DFT results

| crystal | space group | method | remark | result | expt. |
|---|---|---|---|---|---|
| tetragonal phosphorus oxynitride | I-4m2 | r²SCAN | - | formation energy per atom -1.26 eV atom⁻¹ | PON (alloy, I-42d): formation enthalpy -371.7 kJ/mol (298 K, high-temperature solution calorimetry in sodium molybdate melt) |
| orthorhombic Co<sub>4</sub>BaRa<sub>3</sub>O<sub>12</sub> | Pmm2 | r²SCAN | the magnetic order is undecided | magnetic moment per atom 0.20 μB per atom | - |
| NaSrCuC4 | R3m | r²SCAN | - | mean atomic volume 20.3 Å³ per atom | - |
| cubic NbGdSrBaO<sub>6</sub> | F-43m | r²SCAN | the magnetic order is undecided | maximum local magnetic moment 6.82 Bohr magnetons; net magnetization 0.54 T; energy advantage of parallel spin alignment over the best alternative arrangement 0.0 meV per magnetic atom | - |